First-principles data

Mo₅Nb₃ [Imm2] by DFT (r2SCAN) -> cell length a 3.200 Å, b-axis length 4.524 Å, cell length c 18.14 Å, theoretical density 9.588 g/cc, average nearest-neighbor distance 2.738 Å
ScYLi₂Se₄ [P2/m] by DFT (PBEsol) -> cell length a 6.745 Å, b-axis length 3.914 Å, cell length c 6.780 Å, theoretical density 4.563 g/cc, average nearest-neighbor distance 2.737 Å, conventional unit-cell parameter β 109.6 °
Cu₇Ni₃ [C2/m], biaxial ε_∥ = +2%, (010) plane by DFT (r2SCAN) -> cell length a 13.01 Å, b-axis length 3.454 Å, cell length c 5.108 Å, theoretical density 9.184 g/cc, average nearest-neighbor distance 2.487 Å, shortest bond length from Ni to its first coordination sphere 2.479 Å
K2CuC2O6 [Fdd2], at 9 GPa by DFT (r2SCAN) -> cell length a 10.67 Å, b-axis length 17.83 Å, cell length c 5.379 Å, theoretical density 3.399 g/cc, average nearest-neighbor distance 1.563 Å, shortest bond length from O to its first coordination sphere 1.248 Å [measured: K2CuC2O6 (Fdd2) at ambient pressure: density 2.79 g/cm³ (single crystal); K2CuC2O6 (Fdd2): a = 11.425, b = 17.658, c = 6.154 Å (diffraction, on the paper's own axes)]